DFT results

formula	space group	case	experiment	functional	volume [A^3/atom]
RhCu2Al6	C2/m	+2% uniaxial strain along [100]	-	r2SCAN	16.5
NaLiNb2O6	R3	-	-	MACE-MPA-0 (machine-learned potential)	12.0
wurtzite MgO	P63mc	at 3 GPa	MgO (Fm-3m) at ambient pressure: volume = 9.34 Å³/atom (diffraction)	rigid-ion Morse (force field)	11.1
Mg2SnSiN4	C2	-	-	SevenNet-l3i5 (machine-learned potential)	12.5
ordered In0.5Ga0.5N	P3m1	P3m1 order with 25% unlike pairs	-	GFN1-xTB (tight binding)	15.0
NaLi5Bi2	P3m1	-	-	PBEsol	22.4
vacancy-ordered double perovskite rubidium hexachloropalladate(IV)	Fm-3m	-	volume = 27.69 Å³/atom (diffraction)	SevenNet-0+D3(BJ) (machine-learned potential)	26.8
Mg2SnPBr3	P4/mmm	-	-	PET-OMAD-S (machine-learned potential)	24.9
rock-salt ZrN	Fm-3m	-	volume = 11.99 Å³/atom (diffraction)	r2SCAN	12.1
GaInO3	C2/m	-	GaInO3 (P63/mmc): volume = 11.42 Å³/atom (diffraction)	SevenNet-0 (machine-learned potential)	12.1
ordered SnTe0.5Se0.5	Pmc2_1	-	-	PBE+rVV10L	29.7
RuCo2NiSi8	R3m	-2% biaxial strain in the (10-10) plane	-	PBE	13.3